Computed values

r2SCAN gives hexagonal YPdAs in No. 186 a lattice parameter a of 4.307 Å, a c lattice constant of 7.451 Å, a mass density of 7.497 g/cc, an average distance from each atom to its closest neighbor of 2.675 Å and a shortest interatomic distance d_min of 2.510 Å.
PBEsol predicts that Nb substituting for Rh in RhCo3 in Pm-3m (1 in 8) has a lattice parameter a of 3.572 Å, a ⟨dNN⟩ (dopant site, 12-fold coordination) of 2.548 Å and a relative change in volume per atom of 0.245 %.
r2SCAN+D3(BJ) predicts that a substitutional Cd impurity at the Zn site (Cd_Zn) in β-ZnC2O4 (sublattice concentration 1/4) has a lattice parameter a of 5.465 Å, a unit cell dimension b of 5.072 Å, a c lattice constant of 6.169 Å, a ⟨dNN⟩ (dopant site, 6-fold coordination) of 2.277 Å and a relative change in volume per atom of 3.424 %.
r2SCAN predicts that Al substituting for Ga in Ca2InGaN2 in P4mm (1 in 4) has a lattice parameter a of 3.607 Å, a c lattice constant of 7.858 Å, an avg. dopant–NN distance of 1.783 Å and a relative change in volume per atom of 0.072 %.
r2SCAN predicts that a substitutional Li impurity at the Ru site (Li_Ru) in B20 RuGe in No. 198 (6.25% Li-doped) has a lattice parameter a of 4.849 Å, a ⟨dNN⟩ (dopant site, 13-fold coordination) of 2.751 Å and a relative change in volume per atom of -0.529 %.
PBEsol predicts that perovskite YVO3 in No. 62 has a lattice parameter a of 5.577 Å, a unit cell dimension b of 7.524 Å and a c lattice constant of 5.202 Å. As measured, it has a = 5.282, b = 5.614 Å (orthorhombic perovskite, single crystal, 300 K, Pbnm setting, diffraction, on the paper's own axes).
PBEsol gives Sr2CuB2O6 in P21/c a lattice parameter a of 5.738 Å, a unit cell dimension b of 8.774 Å and a c lattice constant of 5.972 Å. In the lab, it shows a = 5.707, b = 8.796, c = 6.027 Å (on the paper's own axes).
r2SCAN predicts that a substitutional H impurity at the O site (H_O) (next to 1 Cu) in orthorhombic Sr2CuO3 in No. 71 (sublattice concentration 1/15) has a lattice parameter a of 3.496 Å, a unit cell dimension b of 3.960 Å, a c lattice constant of 12.63 Å, an avg. dopant–NN distance of 1.732 Å and a relative change in volume per atom of 0.734 %.
r2SCAN predicts that a substitutional Ru impurity at the Mg site (Ru_Mg) in cubic Mg2Si in No. 225 (sublattice concentration 1/32) has a lattice parameter a of 6.305 Å, a ⟨dNN⟩ (dopant site, 4-fold coordination) of 2.533 Å and a relative change in volume per atom of -1.559 %.
r2SCAN gives trigonal CoAuIn3 in No. 156 a lattice parameter a of 4.517 Å and a c lattice constant of 5.527 Å.
r2SCAN predicts that a substitutional O impurity at the N site (O_N) (site 2 of 3) in monoclinic In6N3PAs2 in No. 8 (sublattice concentration 1/9) has a lattice parameter a of 14.58 Å, a unit cell dimension b of 3.900 Å, a c lattice constant of 9.290 Å, a ⟨dNN⟩ (dopant site, 4-fold coordination) of 2.497 Å and a relative change in volume per atom of 1.492 %.
r2SCAN gives a substitutional In impurity at the Cr site (In_Cr) in cubic Ba2ZrCrO6 in No. 225 (sublattice concentration 1/4) a lattice parameter a of 8.184 Å, a ⟨dNN⟩ (dopant site, 6-fold coordination) of 2.106 Å and a relative change in volume per atom of 3.079 %.